Simulation summary

Ti3Nb2WO14 [C2/m], (100) surface / r²SCAN+rVV10 / semilocal IP 9.04 eV / electron affinity χ from a semilocal functional 7.35 eV
monticellite (calcium magnesium orthosilicate) / an estimate of Ce³⁺'s light (PBEsol ΔSCF and a learned potential's force constants, scaled to measurement) / estimated Ce³⁺ 5d–4f photoluminescence (PL) energy 3.18 eV
ReOs3Ir3 [Pbcm], (101) surface / r²SCAN / electron work function 5.10 eV
rhombohedral praseodymium aluminate / HSE (remark: 4f levels left out) / calculated VBM–CBM gap 5.49 eV
NNi2W3 [P4132], (321) facet, spin-paired calculation / r²SCAN / surface energy per unit area 3.15 J/m^2
(NH4)2Cd(NH3)2(C2O4)Cl2 [P-1] / r²SCAN+rVV10 / average volume per atom 9.6 Å³ per atom
Ge6La4Mg7 [C2/m] / r²SCAN / average volume per atom 23.8 Å³ per atom; vs lab value: volume 23.76 Å³/atom (296 K, diffraction)
Al2As4HgSi [I-42m] / r²SCAN+rVV10 / B_0 76 GPa